Simulation summary

r²SCAN predicts that YSc2Sn in Cmcm has a computed band gap of 0.00 eV. DD-r²SCANH with spin-orbit coupling predicts that cubic ordered Ga0.875Al0.125As in #216 has a computed band gap of 1.48 eV. r²SCAN+rVV10 gives SrSiF6 in Fm-3m a computed band gap of 7.84 eV. HSE predicts that monoclinic Ga2 O7 Ti2 in #14 has a computed band gap of 5.03 eV. HSE gives rhombohedral Hf1 Mg1 O3 in #161 a computed band gap of 6.96 eV. HSE predicts that orthorhombic Ba4 Cu2 O7 in #65 has a computed band gap of 1.99 eV. HSE gives orthorhombic Ba1 K1 O4 V1 in #62 a computed band gap of 5.64 eV. Measurements on F2 Mg1 (P42/mnm) find a band gap of 12.4 eV (reflectance). r²SCAN gives orthorhombic F2 Mg1 in #61 a computed band gap of 7.66 eV. When Ba1 O9 Ti4 (Pmmn) is measured, the band gap is 3.7 eV. HSE gives orthorhombic Ba1 O9 Ti4 in #59 a computed band gap of 4.49 eV. HSE06 with spin-orbit coupling gives BiHgO3 in R-3c a computed band gap of 0.00 eV. r²SCAN predicts that monoclinic Ce1 Co1 Ga1 in #12 has a computed band gap of 0.00 eV. HSE gives monoclinic Ge1 Pb2 Se2 Te2 in #11 a computed band gap of 0.35 eV.